[hybrid DFT (HSE06)] tetragonal zircon BiVO4 (I41/amd), +2.25% biaxial strain in the (001) plane (remark: without LO-TO splitting): highest zone-center phonon frequency = 887 cm⁻¹ [experiment: unstrained BiVO4 (I41/amd): highest zone-centre phonon = 858 cm⁻¹ (Raman)]
[DFT-PBEsol] BiSc3As4O16 (P2): hole mass (harmonic mean over directions) = 1.451 m_e, shear modulus (Hill average) = 50.03 GPa, Young's modulus (Hill average) = 134.6 GPa, highest zone-centre vibration of the computed cell = 821.7 cm⁻¹, energy of mixing from BiAsO4 and ScAsO4 in the Pbcn structure = 16.14 meV/atom, Poisson's ratio (Hill average) = 0.345
[DFT-PBEsol] Ti5Te (Cmmm) (remark: without LO-TO splitting): highest zone-center phonon frequency = 271 cm⁻¹
[MACE-MPA-0+D3(BJ) (machine-learned potential)] C2BiO3 (C2/m), -1.6% biaxial strain in the (100) plane (remark: without LO-TO splitting): highest zone-center phonon frequency = 1757 cm⁻¹
[rev-vdW-DF2] Mo2S3Se (Pm): formation energy = -0.80 eV per atom
[DFT (r2SCAN)] Al4BAs5 (R3m) (remark: without LO-TO splitting): highest zone-center phonon frequency = 632 cm⁻¹
[DFT (r2SCAN)] HfK2Cl4Br2 (I4/m) (remark: without LO-TO splitting): highest zone-center phonon frequency = 314 cm⁻¹
[MS-B86bl] B2 CuPd, at 12 GPa: volume = 12.4 Å³ per atom [experiment: CuPd (Pm-3m) at ambient pressure: volume = 13.34 Å³/atom (diffraction)]
[PBEsol+U] TiPb2SiO6 (P4/mmm): volume = 11.2 Å³ per atom
[DFT (LDA)] AgAuCl6 (P312) (remark: without LO-TO splitting): highest zone-center phonon frequency = 291 cm⁻¹
[hybrid DFT (HSE06)] W2TaHf2N5 (P3m1), in the Ti2TaW2N5 lattice: calculated band gap = 0.00 eV
[DFT (LDA)] Al3ZnBa (I4mm): formation energy = -0.30 eV per atom
[hybrid DFT (HSE06)] Ta2BaK2O7 (I4/mmm), in the K2SrTa2O7 lattice: calculated band gap = 3.53 eV
[DFT-PBEsol] Ni4AgZr (F-43m): volume = 12.8 Å³ per atom
[DFT (r2SCAN)] MoNbGe2 (Imm2): density = 8.163 g/cm³, mean distance to the nearest neighbour = 2.571 Å, lattice constant a = 3.352 Å, lattice constant b = 3.512 Å, lattice constant c = 11.55 Å, mean distance from the Ge site to its 6 nearest neighbours = 2.601 Å
[vdW-DF3-opt1] CuZn3O4 (Pm-3m): calculated band gap = 0.00 eV
[hybrid DFT (HSE06)] Cu2STe (P-4m2): bulk modulus = 71 GPa
[rVV10] AlInSi2S6 (Cm), +1.2% uniaxial strain along [100]: lowest optical phonon at the zone centre (negative if imaginary) = 58.09 cm⁻¹
[r²SCAN+D3(BJ)-ATM] TiZrN2 (R-3m): volume = 10.7 Å³ per atom
[DFT-PBEsol] Ga2NbMg (P4/mmm): elastic Debye temperature = 381.8 K
[DFT-PBEsol] SnTiF6 (Fm-3m): formation energy = -2.99 eV per atom
[DFT-PBEsol] Zn5V (Cmmm): elastic Debye temperature = 387.8 K
[DFT (LDA)] AlGa3Sc2N6 (Cmmm): hole mass (harmonic mean over directions) = 0.394 m_e
[hybrid DFT (HSE06)] ZnCuTiMg (F-43m), ε_biax = +3% in the (110) plane: volume = 16.0 Å³ per atom
[DFT (r2SCAN)] BiAu3Na2KSb (R3m) (remark: doubtful: the gap is so narrow that the bands may be inverted): hole mass (harmonic mean over directions) = 0.114 m_e
[DFT (r2SCAN)] Nb2VZrN4 (Pmm2): resistivity at 300 K = 60.1 μΩ cm
[DFT (r2SCAN)] In5As3SO2 (Pmm2): lattice constant a = 3.967 Å, lattice constant b = 12.54 Å, lattice constant c = 5.811 Å, density = 4.957 g/cm³, mean distance to the nearest neighbour = 2.321 Å, mean distance from As to its 4 nearest neighbours = 2.609 Å
[MS1] InGaNAs (Pmn21), ε_biax = -3% in the (001) plane: volume = 18.4 Å³ per atom
[DFT-PBEsol] PbLi2GeS3Se (Cm), ε_biax = +2% in the (010) plane: lowest optical phonon at the zone centre (negative if imaginary) = 23.59 cm⁻¹, mean electronic relative permittivity = 8.190, long-wavelength refractive index (mean over directions) = 2.862
[DFT (r2SCAN)] AlB2N3 (I-4m2), ε_biax = +0.75% in the (110) plane: lattice constant a = 2.715 Å, lattice constant c = 11.98 Å, density = 3.408 g/cm³, mean distance to the nearest neighbour = 1.654 Å, shortest distance from N to its first shell of neighbours = 1.618 Å, longest distance from N to its first shell of neighbours = 1.625 Å
[MS1] CuKF2 (I-42d): volume = 16.1 Å³ per atom
[DFT-PBEsol] Au2RbK3Sb2 (Pm) (remark: without LO-TO splitting): highest zone-center phonon frequency = 182 cm⁻¹